Calculated properties

With r2SCAN meta-GGA, we obtain for Se1 Si1 (space group Cmc2<sub>1</sub>) an electronic permittivity by r2SCAN of 7.65.
Calculations on In1 O8 P2 Y1 (space group I-4m2) with r2SCAN meta-GGA yield an electronic permittivity by r2SCAN of 3.21.
Calculations on MgHgSn2P4 (space group I-4) with r2SCAN meta-GGA yield an electronic permittivity by r2SCAN of 10.59.
With r2SCAN meta-GGA, we obtain for Na2 O2 Zn1 (space group P2<sub>1</sub>/c) an electronic permittivity by r2SCAN of 3.27.
Calculations on Bi2 Ca3 Te6 (space group R-3m) with r2SCAN meta-GGA yield an electronic permittivity by r2SCAN of 10.29.
With r2SCAN meta-GGA, we obtain for O6 Sr1 Te1 Zr1 (space group P312) an electronic permittivity by r2SCAN of 3.40.
Calculations on Cd2 Hg1 S1 Se2 (space group Cmc2<sub>1</sub>) with r2SCAN meta-GGA yield an electronic permittivity by r2SCAN of 7.28.
With r2SCAN meta-GGA, we obtain for stannite Cu<sub>2</sub>ZnSiTe<sub>4</sub> an electronic permittivity by r2SCAN of 11.20.
Calculations on beta-GaO(OH) with r2SCAN meta-GGA yield an electronic permittivity by r2SCAN of 3.66.
Calculations on Cl (space group Cmce) with r2SCAN meta-GGA yield an electronic permittivity by r2SCAN of 4.00.
With r2SCAN meta-GGA, we obtain for Si1 Te4 Zn2 (space group I-42m) an electronic permittivity by r2SCAN of 8.23.
Calculations on Ca5 Ga6 O14 (space group Cmc2<sub>1</sub>) with r2SCAN meta-GGA yield an electronic permittivity by r2SCAN of 3.23.
Calculations on Ag1 Al1 Mg2 Se4 (space group I-42m) with r2SCAN meta-GGA yield an electronic permittivity by r2SCAN of 5.04.
With r2SCAN meta-GGA, we obtain for Cu2ZnSiTe2Se2 (space group C2) an electronic permittivity by r2SCAN of 9.72.
Calculations on Al1 Cd1 Sb1 Te1 (space group R3m) with r2SCAN meta-GGA yield an electronic permittivity by r2SCAN of 9.03.
Calculations on berlinite-type GaPO<sub>4</sub> with r2SCAN meta-GGA yield an electronic permittivity by r2SCAN of 2.60. In the lab, GaPO4 (P3121) shows an electronic permittivity of 2.57 (optical).
With r2SCAN meta-GGA, we obtain for chalcopyrite MgSiP<sub>2</sub> an electronic permittivity by r2SCAN of 7.71. Experiment gives MgSiP2 (I-42d) an electronic permittivity of 7.423 (single crystal, in the basal plane, ellipsometry).
Calculations on Ba1 In2 P2 (space group P6<sub>3</sub>/mmc) with r2SCAN meta-GGA yield an electronic permittivity by r2SCAN of 10.89.
Calculations on Cd2 Ge1 P4 Sn1 (space group I-4) with r2SCAN meta-GGA yield an electronic permittivity by r2SCAN of 10.65.
With r2SCAN meta-GGA, we obtain for Al1 As1 S1 Zn1 (space group R3m) an electronic permittivity by r2SCAN of 6.76.
With r2SCAN meta-GGA, we obtain for Ba1 Bi1 Cs1 (space group Pnma) an electronic permittivity by r2SCAN of 6.89.
With r2SCAN meta-GGA, we obtain for S (space group Pbcn) an electronic permittivity by r2SCAN of 4.55.
With r2SCAN meta-GGA, we obtain for β-P<sub>4</sub>S<sub>5</sub> an electronic permittivity by r2SCAN of 5.33.
With r2SCAN meta-GGA, we obtain for chalcopyrite CdSiAs<sub>2</sub> an electronic permittivity by r2SCAN of 11.28. Experiment gives it an electronic permittivity of 11.6 (in the basal plane).
With r2SCAN meta-GGA, we obtain for Au3 P1 Se4 (space group Pmn2<sub>1</sub>) an electronic permittivity by r2SCAN of 11.68.
With r2SCAN meta-GGA, we obtain for Mg1 P2 Sn1 (space group I-42d) an electronic permittivity by r2SCAN of 8.12.
Calculations on C1 Mg1 N2 (space group R-3m) with r2SCAN meta-GGA yield an electronic permittivity by r2SCAN of 3.21.
Calculations on γ-In2Se3 (space group P61) with r2SCAN meta-GGA yield an electronic permittivity by r2SCAN of 6.81. In the lab, In2Se3 (phase not stated) shows an electronic permittivity of 9.53.
With r2SCAN meta-GGA, we obtain for Ga4 Ge1 Sb2 Se1 (space group I-42m) an electronic permittivity by r2SCAN of 14.43.
With r2SCAN meta-GGA, we obtain for As3 Ge3 K1 (space group Pnma) an electronic permittivity by r2SCAN of 10.24.
With r2SCAN meta-GGA, we obtain for chalcopyrite AgGaSe2 (space group I-42d) an electronic permittivity by r2SCAN of 7.76. When it is measured, the electronic permittivity is 6.8 (chalcopyrite).
With r2SCAN meta-GGA, we obtain for Li2SrSnSe4 (space group I-42m) an electronic permittivity by r2SCAN of 5.39.